## Ni1 Pt1 (space group P-6m2), at the lattice parameters of NiAg
LDA results
net moment: 0.47 μB per atom
expt.: unstrained Ni0.5Pt0.5 (alloy, Fm-3m): saturation moment per atom 0.22 μB (average moment per atom)

## matlockite-type BaFCl (space group P4/nmm)
PBE results
volume: 24.2 Å³ per atom
expt.: volume 23.56 Å³/atom (diffraction)

## Al3 B3 N5 P1 (space group P3m1)
LDA results
remark: doubtful: it includes the strain energy of another functional's geometry
energy of formation: -0.51 eV per atom

## Ca1 Cr2 F8 (space group I422)
r2SCAN results
largest spin moment on one atom: 2.910 μB

## Ag3Cl2Br (space group P-6m2)
MACE-MPA-0 (machine-learned potential) results
lowest optical phonon at the zone centre (negative if imaginary): -33.12 cm⁻¹

## Cl1 H1 O1 Ti1 (space group Pmm2), +0.8% (001) biaxial strain
LDA results
density of states within about 0.2 eV of the Fermi level: 0.605 states/eV per atom
mean Fermi velocity: 1.762 10⁵ m/s
spin polarisation near the Fermi level: -18.78 %
largest spin moment on one atom: 0.164 μB

## As4 Cr3 Mo1 (space group P2/m)
rev-vdW-DF2 results
remark: doubtful: it includes the strain energy of another functional's geometry
energy of formation: -0.08 eV per atom

## D019 Ti<sub>3</sub>Ga (space group P6<sub>3</sub>/mmc), under uniaxial strain of +1.5% in the [11-20] direction
r2SCAN results
energy relative to the unstrained cell: 1.254 meV/atom
uniaxial stress, positive in tension: 1.854 GPa

## Nb1 O10 Sb2 Ta1 (space group Pm), +1.2% (001) biaxial strain
vdW-DF-C09 results
computed smallest direct gap: 1.039 eV

## C1 N3 Nb4 (space group Pmn2<sub>1</sub>)
PBEsol results
remark: doubtful: it includes the strain energy of another functional's geometry
energy relative to the Pmm2 order: 0.694 meV/atom

## Ta2TiCN2 (space group Pm)
PBEsol results
energy of formation: -1.01 eV per atom

## ordered Ge<sub>0.75</sub>Si<sub>0.25</sub> (space group P-3m1), under uniaxial strain of -0.8% in the [0001] direction
Tersoff (force field) results
remark: without LO-TO splitting
top optical phonon: 433 cm⁻¹